## monoclinic SrN (strontium mononitride) (C2/m, monoclinic)
HSE06 results
computed energy gap: 0.99 eV

## tetragonal AlCuTe4Zn2 (I-42m, tetragonal)
DD-r2SCANH with spin-orbit coupling results
computed energy gap: 2.15 eV

## orthorhombic C2I2O2Os (Pbca, orthorhombic)
HSE06 results
computed energy gap: 3.12 eV

## HgAs2O6 (P-31m)
HSE06 results
computed energy gap: 2.60 eV

## tetragonal AlCuLi2P2 (P-4m2, tetragonal)
HSE06 results
computed energy gap: 1.44 eV

## tetragonal As3BaKMn3 (P4/nmm, tetragonal)
r2SCAN+rVV10 results
computed energy gap: 0.70 eV

## A-type neodymium oxide
r2SCAN0 results
remark: 4f levels left out
computed energy gap: 6.30 eV
observed: band gap 4.4 eV

## hexagonal Al5C3N (P6_3/mmc, hexagonal)
evGW0 results
computed energy gap: 2.76 eV
observed: Al5C3N (alloy, P63/mmc): band gap 2.2 eV

## tetragonal Cd5Hg9S16Te4Zn6 (P-4, tetragonal)
r2SCAN+rVV10 results
computed energy gap: 0.66 eV

## CdGa2SiP4 (I-42m)
r2SCAN results
computed energy gap: 1.70 eV

## cubic Ca2ClP (Fd-3m, cubic)
HSE06 results
computed energy gap: 2.39 eV

## cubic BeCu3Mg2 (P4_332, cubic)
r2SCAN results
computed energy gap: 0.00 eV

## rhombohedral CsPt2Se3 (R-3m, rhombohedral)
HSE06 results
computed energy gap: 1.76 eV

## rhombohedral B4O6Tl (R-3, rhombohedral)
r2SCAN results
computed energy gap: 2.83 eV

## tetragonal BiNa7S2 (I4_1md, tetragonal)
HSE06 with spin-orbit coupling results
computed energy gap: 0.94 eV

## Al(NH3)PO4 (P3)
HSE06 results
computed energy gap: 7.02 eV